Calculated properties

## CdZn5O6 in Cm, monoclinic, +1.2% equibiaxial strain in (100)
revPBE results
atomic volume: 13 Å^3/atom

## ZnBi2SnO6 in R3, rhombohedral
r2SCAN results
electron effective mass m*: 0.98 mₑ

## Ga7PSb6 in R3m
PBE results
atomic volume: 29 Å^3/atom

## 2H-WS2 in P63/mmc
optB88-vdW results
shear modulus (VRH average): 41.23 GPa
Young's modulus E in the Hill approximation: 101.3 GPa
elastic constant C11: 244.0 GPa
elastic constant C12: 58.10 GPa
elastic constant C13: 12.15 GPa
measured: WS2 (P63/mmc): Young's modulus = 302.4 GPa (monolayer)

## Hf2ZrSe3Te3 in Cm, monoclinic, +2% [010] uniaxial strain, lateral dimensions fixed
vdW-DF2 results
density of states within about 0.2 eV of the Fermi energy: 0.143 states/eV per atom

## Bi2Te3, sheet
PBE+D4 results
softest optical mode frequency at q = 0 (negative if unstable): 37.17 cm^-1

## GaAl2BP4 in Pm, monoclinic, +1% equibiaxial strain in (001)
GFN1-xTB (tight binding) results
atomic volume: 19 Å^3/atom

## ordered InP0.8Sb0.2 in Imm2, orthorhombic
PBE results
atomic volume: 28 Å^3/atom

## TaTiRu2 in P4/mmm, tetragonal
PBEsol results
E_f: -0.5 eV per atom

## 6H-SiC, initial symmetry P63mc
PBE results
remark: without LO-TO splitting
highest-frequency Γ mode without LO–TO splitting: 919 cm^-1
measured: SiC (3-layer polytype, F-43m): highest zone-centre phonon = 795 cm⁻¹ (Raman)

## rock-salt HfO
LDA results
remark: without LO-TO splitting
highest-frequency Γ mode without LO–TO splitting: 389 cm^-1

## ZnIn5 in R32, rhombohedral
MACE-MPA-0 (machine-learned potential) results
softest optical mode frequency at q = 0 (negative if unstable): 14.97 cm^-1

## InTe in Fm-3m, cubic, pressure: 2 GPa
PBEsol results
remark: without LO-TO splitting
highest-frequency Γ mode without LO–TO splitting: 101 cm^-1

## Li2PdP2O7 in Imma, orthorhombic, +0.75% uniaxial strain parallel to [100]
PBE results
electron effective mass m*: 3.48 mₑ

## Zr2Se3S, sheet
PBE0@PBE results
CBM depth below vacuum: 4.5 eV

## InAlSb2 in P3m1, P3m1 order with 33% unlike pairs
HSE06@PBE results
computed energy band gap: 1.0 eV